Computed values

NbWCN in No. 31; DFT-LDA; density of states within about 0.4 eV of the Fermi level 0.141 states/eV per atom; energy relative to the Cm order -10.36 meV/atom
Pb3SnI8 in No. 156; r²SCAN (remark: doubtful: it includes the strain energy of another functional's geometry); formation energy -0.9 eV/atom
As2Te2ClI in No. 156; HSE; calculated smallest direct gap 1.258 eV
InBAsSb in No. 160; PBE+D3(BJ); formation energy 0.1 eV/atom
germanium monosulfide in No. 160, +1% axial strain in the [0001] direction; WC; calculated smallest direct gap 0.313 eV [lab value: unstrained GeS (Pnma): smallest direct gap 1.6 eV (single crystal, room-temperature absorption)]
Hf2Ti3VN6 in No. 8, +1.5% axial strain in the [001] direction; PET-OMAD-S (machine-learned potential); volume 10 Å³/atom
WC-type molybdenum monocarbide; GGA-PBE; volume 10 Å³/atom
lithium aluminate in No. 92, -1.6% (001) biaxial strain; PET-MAD-S 1.6+D3(BJ) (machine-learned potential); energy relative to the unstrained cell 2.521 meV/atom; mean in-plane stress, positive in tension -2.440 GPa